Q: What does PBE give for strontium hafnate (SrHfO3) (space group Imma)?
A: The formation energy per atom is -3.41 eV atom⁻¹.
Experiment gives SrHfO3 (Pnma) a formation enthalpy of -1784 kJ/mol (298 K, Kubaschewski's thermochemical tables).

Task: estimate the PET-OMAD-S (machine-learned potential) result for CuZnSe2 (space group R3m).
Answer: K_0 69 GPa

Task: estimate the r2SCAN result for ordered ZnS0.4Te0.6 (space group R3m).
Answer: average volume per atom 24.9 Å3/atom

Task: estimate the r2SCAN result for Nb substituting for Ti (site 3 of 3) in Ti3Ta3Al2C4 (space group P3m1) (1 in 12).
Answer: energy of substitution 0.53 eV

Q: What does PBEsol give for the (100) surface of VRh2Sn (space group I4/mmm) (8.0 Å film)?
A: The surface energy σ is 2.12 J/m2.

Task: estimate the PET-MAD-S 1.6 (machine-learned potential) result for aluminum phosphate (AlPO4) (space group P21).
Answer: average volume per atom 15.4 Å3/atom
Experimentally, AlPO4 (P3121) has a volume of 12.86 Å³/atom (diffraction).

Task: estimate the PBE+D3(BJ) result for an Al_i^{0} center in Ga5AlAs6 (space group P3m1) (36-atom host supercell, chemical potentials taken from the elemental phases) (remark: doubtful: it includes the strain energy of another functional's geometry).
Answer: defect formation enthalpy ΔH_f 1.75 eV

Task: estimate the HSE06 result for the (11-20) surface of CuPt-ordered InGaSb2 (space group R3m) (9.1 Å film).
Answer: ionization potential 4.93 eV